{"compound": "GaCuAg", "space_group": "No. 107", "method": "MS2", "remark": "doubtful: it includes the strain energy of another functional's geometry", "formation energy per atom [eV/atom]": -0.05}
{"compound": "hafnium disulfide (HfS2)", "space_group": "No. 225", "method": "PBE", "V/N [A^3/atom]": 20.1}
{"compound": "Mg2ZnO3", "space_group": "C2/m", "system": "-3% biaxial strain in the (001) plane, other dimensions held", "method": "PBE0@PBE", "computed VBM–CBM gap [eV]": 5.75}
{"compound": "Ni7Ru2Fe2Mn", "space_group": "No. 47", "method": "LDA", "remark": "doubtful: it includes the strain energy of another functional's geometry", "formation energy per atom [eV/atom]": 0.09}
{"compound": "alpha-rhodium(III) oxide", "system": "biaxially strained by +1% in the (0001) plane", "method": "PBE", "a [angstrom]": 5.227, "c-axis lattice parameter [angstrom]": 13.85, "density [g/cm^3]": 7.714, "mean NN distance [angstrom]": 2.058, "shortest O–neighbor distance in the first coordination shell [angstrom]": 2.058, "longest O–neighbour distance in the first coordination sphere [angstrom]": 2.087, "measured": "unstrained Rh2O3 (R-3c): a = 5.108, c = 13.81 Å (powder); unstrained Rh2O3 (hexagonal, R-3c): density 8.2 g/cm³ (298 K)"}
{"compound": "AlYLa2O6", "space_group": "No. 38", "method": "revPBE", "computed VBM–CBM gap [eV]": 2.82}
{"compound": "AgP2BiSe6", "system": "2D form", "method": "HSE06+D3(BJ)", "computed Eg^dir [eV]": 2.472}
{"compound": "4H-SiC", "space_group": "P63mc", "system": "+1.5% biaxial strain in the (0001) plane", "method": "Tersoff (force field)", "V/N [A^3/atom]": 10.6, "measured": "unstrained SiC (R3m): volume 10.34 Å³/atom (diffraction)"}
{"compound": "In3P2As", "space_group": "No. 156", "method": "MS2", "computed VBM–CBM gap [eV]": 0.58}
{"compound": "CrMoO6", "space_group": "No. 38", "system": "+1.5% (001) biaxial strain, out-of-plane dimension fixed", "method": "PBEsol", "computed VBM–CBM gap [eV]": 1.32}
{"compound": "titanium dioxide (TiO2)", "space_group": "No. 154", "method": "PBEsol", "remark": "without LO-TO splitting", "highest Γ-point phonon frequency [1/cm]": 975, "measured": "TiO2 (rutile, P42/mnm): highest zone-centre phonon 826 cm⁻¹ (Raman)"}
{"compound": "SnCuAg2", "space_group": "No. 25", "system": "biaxially strained by +2% in the (001) plane", "method": "r²SCAN", "remark": "doubtful: the k-mesh, or the interpolation on it, may be too coarse", "DOS within ~0.2 eV of EF [states/eV per atom]": 0.250}